Computed values

| Formula | Space group | Case | measured | Theory | Remark | Result |
|---|---|---|---|---|---|---|
| Lu4Ni13C4 | Cmmm | - | - | DFT-PBE | - | volume 12.5 Å³/atom |
| Fe2CoNi | P4/mmm | - | - | PET-OMat-S (machine-learned potential) | doubtful: it relaxed to a cell whose proportions differ from the given one's by over 8% | elastic constant C44 117.7 GPa; Poisson's ratio (Hill average) 0.333; longitudinal speed of sound in a polycrystal 5.484 km/s; transverse speed of sound in a polycrystal 2.745 km/s; elastic Debye temperature 407.6 K |
| Cu3Au-type Ni3Pt | - | - | - | MACE-MPA-0 (machine-learned potential) | - | bulk modulus 213 GPa |
| C | - | 2D slab, +2.4% in-plane biaxial strain | - | DFT-r2SCAN | - | energy relative to the unstrained cell 37.59 meV/atom; mean in-plane stress, positive in tension 9.194 N/m |
| ordered W0.5Mo0.5Se0.25Te1.75 | Pm | - | - | rVV10 | - | volume 26.3 Å³/atom |
| SrWO3 | Pm-3m | - | - | DFT-r2SCAN | without LO-TO splitting | highest zone-center phonon frequency 663 cm-1 |
| rock-salt ZrC | - | - | density 6.7 g/cm³ (theoretical density), a = 4.7 Å | DFT-PBEsol | - | density 6.758 g/cm³; mean distance to the nearest neighbour 2.332 Å; lattice constant a 4.664 Å; mean distance from the C site to its 6 nearest neighbours 2.332 Å |
| CuCo2Ni | P-6m2 | - | - | DFT-PBEsol | - | formation energy 0.08 eV/atom |